DFT results

## MnFeB2 [Amm2]
r²SCAN results
magnetic moment per atom: 1.11 μ_B/atom
measured: MnFeB2 (alloy, Pnma): saturation moment per atom = 0.6816 μB (magnetometry)